Calculated properties

- cubic CeRu4Sb12 [Im-3]: the Hubbard-I limit (on PBEsol, with multiplets scaled to measurement) f ion's valence in the Hubbard-I limit 3, energy to bring an electron from the filled bands into the f shell, in the Hubbard-I limit 3.0 eV
- tetragonal Sr2TaWO6 [I4/m]: DFT-r2SCAN largest atomic moment 1.02 μB, magnetisation 0.00 T, lead of parallel spins over the best other order -210 meV per magnetic atom
- HfMn3Rh3Pd [R3m]: DFT-r2SCAN volume 15.1 Å³ per atom
- Be3P4O13 [P1]: r2SCAN, of the electrons alone, at long wavelengths refractive index 1.526, birefringence 0.016
- triclinic La6OsI10 [P-1]: r2SCAN+rVV10 formation energy -1.52 eV per atom
- SrRh2H6 [Fd-3m]: DFT-r2SCAN density 5.89 g/cm³, cohesive energy 3.36 eV/atom, states at Fermi level 0.24 per eV per atom
- monoclinic PtRuSiS3 [P2_1]: DFT-r2SCAN net magnetic moment 0.00 μB per atom
- tetragonal ordered Na0.8Li0.2F [I4/mmm]: DD-r2SCANH theoretical band gap 13.11 eV
- monoclinic PaOF3 [P2/m]: r2SCAN+rVV10 density 4.70 g/cm³, energy above competing phases 51 meV/atom, cohesive energy 6.41 eV/atom
- tetragonal LiAu5O8 [P-4m2]: DFT-r2SCAN volume 13.0 Å³ per atom
- cubic Ra2BaTeO6 [Fm-3m]: DFT-r2SCAN volume 17.7 Å³ per atom
- monoclinic LiFeSiO4 [Pc]: DFT-PBE volume 12.7 Å³ per atom
- monoclinic MgMn3CrO8 [Cm]: the filling of voids (a learned potential's choice of filling) Li atoms taken up per formula unit 1
- triclinic Ca2Fe3O8 [P-1]: DFT-r2SCAN largest atomic moment 3.03 μB, magnetisation 0.00 T, lead of parallel spins over the best other order -164.4 meV per magnetic atom
- Ca3Ga2As4 [C2/c]: DFT-HSE06 theoretical least direct gap 1.36 eV
- hexagonal Tm4AuN3 [P6_3/mmc]: DFT-r2SCAN formation energy -1.72 eV per atom
- orthorhombic Sr2CaGeH2 [Cmcm]: r2SCANh theoretical band gap 1.09 eV
- B2 KCl [Pm-3m]: r2SCAN+rVV10 theoretical band gap 5.88 eV [expt.: KCl (phase not stated): band gap 8.5 eV (77 K)]
- tetragonal Mn9O8Cl2 [P-4m2]: DFT-r2SCAN formation energy -1.84 eV per atom
- monoclinic VCrNi2Si2 [P2_1/m]: DFT-r2SCAN bulk modulus 175 GPa
- orthorhombic CsFeTiO4 [Pmma]: DFT-r2SCAN density 3.33 g/cm³, cohesive energy 5.48 eV/atom
- triclinic Hg2TaF6 [P-1], without spin polarization: r2SCAN+rVV10 theoretical least direct gap 0.73 eV
- monoclinic MnCr2Se4 [C2/m]: r2SCAN+rVV10 density 5.67 g/cm³, energy above competing phases 16 meV/atom, cohesive energy 3.98 eV/atom
- monoclinic Gd2Cl3 [C2/m]: DFT-r2SCAN volume 27.4 Å³ per atom [expt.: volume 26.74 Å³/atom (diffraction)]